Calculated properties

IrPtPdSi$_3$ [P4mm, no. 99] by PBEsol => cell volume per atom 13.8 Å³ per atom
Ba$_3$SrNb$_2$O$_9$ [P$\bar{3}$m1, no. 164], under uniaxial strain of +2.4% in the [11$\bar{2}$0] direction by r2SCAN => cell volume per atom 15.8 Å³ per atom [measured: unstrained Ba3SrNb2O9 (P63/mmc): volume 16.33 Å³/atom (diffraction)]
WNi$_4$Al$_3$ [I4/mmm, no. 139], under uniaxial strain of +2% in the [001] direction by r2SCAN+rVV10 => cell volume per atom 12.3 Å³ per atom
Ba2MnB2O6 [C2/m], spins alternating (001) planes by MS1 => cell volume per atom 13.2 Å³ per atom
Ta$_2$Sn$_3$S$_6$Se$_4$ [P3m1, no. 156] by r2SCAN+rVV10 => cell volume per atom 22.8 Å³ per atom
Ag2Cd2InGa [Pm], +1.2% biaxial strain in the (001) plane by r2SCAN+D3(BJ)-ATM => cell volume per atom 19.9 Å³ per atom
YRu [Pm$\bar{3}$m, no. 221], under uniaxial strain of -2.25% in the [111] direction by SevenNet-l3i5 (machine-learned potential) => cell volume per atom 19.8 Å³ per atom
Zr$_6$AuSn [Pm$\bar{3}$, no. 200] by WC => cell volume per atom 20.8 Å³ per atom
MgCd5Se3Te3 [Pm] by WC => cell volume per atom 30.5 Å³ per atom
LiTiIrSn [F$\bar{4}$3m, no. 216] by HSE06 => cell volume per atom 15.2 Å³ per atom
Pt$_3$Ni$_2$CuAl$_6$ [Cmmm, no. 65], (001) plane strained biaxially by -1.5% by r2SCAN => cell volume per atom 13.3 Å³ per atom
B2 barium selenide by PBEsol => cell volume per atom 30.1 Å³ per atom [measured: BaSe (Fm-3m): volume 35.94 Å³/atom (diffraction)]
ThRhP [F$\bar{4}$3m, no. 216] by HSE06 => cell volume per atom 21.5 Å³ per atom
Sc$_2$TaCo [Imm2, no. 44], (010) plane strained biaxially by +2% by r2SCAN+rVV10 => cell volume per atom 18.5 Å³ per atom
Ba2GaO4 [I4/mmm] by SCAN+rVV10 => cell volume per atom 15.1 Å³ per atom
Fr$_2$AsOF$_5$ [I4mm, no. 107], at 3 gigapascals by HSE06 => cell volume per atom 19.7 Å³ per atom
HfTi2Fe3Co3Ga3 [Imm2] by HSE06 => cell volume per atom 12.3 Å³ per atom
W$_2$CrTe$_4$Se$_2$ [P3m1, no. 156], spin polarisation off by r2SCAN+rVV10 => cell volume per atom 24.2 Å³ per atom
C3H20Cl2N2O5Pt [P-1] by r2SCAN+D3(BJ) => cell volume per atom 8.9 Å³ per atom [measured: volume 9.32 Å³/atom (150 K, diffraction)]
copper zinc tin sulfide (Cu$_2$ZnSnS$_4$) [I$\bar{4}$, no. 82], (110) plane strained biaxially by +2.4% by PBEsol => cell volume per atom 20.0 Å³ per atom [measured: unstrained Cu2ZnSnS4 (I-4): volume 20.02 Å³/atom (293 K, diffraction)]
Mg3CdHf4Ni6 [Pm] by r2SCAN => cell volume per atom 16.4 Å³ per atom
cubic Pt$_3$Al, (110) plane strained biaxially by -1.6% by LAK => cell volume per atom 14.9 Å³ per atom
monoclinic barium bismuthate [C2/m, no. 12], at 3 gigapascals by r2SCAN => cell volume per atom 16.2 Å³ per atom [measured: BaBiO3 (C2/m) at ambient pressure: volume 16.51 Å³/atom (diffraction)]
scheelite-type zirconium orthosilicate, (110) plane strained biaxially by +0.75% by HSE06 => cell volume per atom 9.9 Å³ per atom [measured: unstrained ZrSiO4 (I41/a): volume 9.81 Å³/atom (diffraction)]